We ran r2SCAN+rVV10+SOC on TiAu4 (space group I4/m, no. 87) (ε_biax = -2% in the (001) plane) and found that its energy relative to the unstrained cell is 3.978 meV/atom and its mean in-plane stress, positive in tension is -2.112 GPa. We ran RPA@r2SCAN on BiTe (space group F-43m, no. 216) and found that its energy of formation is 0.35 eV per atom. Experiment gives BiTe (P-3m1) a formation enthalpy of -34 kJ/mol (298 K, EMF of concentration cells). We ran rev-vdW-DF2 on Au7Pd2In2 (space group C2/m, no. 12) (remark: doubtful: it includes the strain energy of another functional's geometry) and found that its energy of formation is -0.04 eV per atom. When Fe2PtNiN (space group P4/mmm) (at 10 GPa) is calculated with PBEsol+SOC, the calculated band gap is 0.00 eV. We ran HSE06+D3 on CO2 (space group Pbcn, no. 60) (at 6 gigapascals) (remark: doubtful) and found that its hole mass (harmonic mean over directions) is 2.079 m_e. When KErO2 (space group R-3m, no. 166) (+1.6% [0001] uniaxial strain) is calculated with PET-OMat-S (machine-learned potential), the volume is 16.2 Å³ per atom. In the lab, unstrained KErO2 (R-3m) shows a volume of 15.78 Å³/atom (diffraction). When Mn4CdGaC2 (space group P-6m2, no. 187) (with the lattice vectors of Mn4ZnGaC2) is calculated with r²SCAN, the net moment is 1.22 μB per atom. When urea phase IV (CH4N2O) is calculated with optB88-vdW, the mean electron mass is 1.02 electron masses.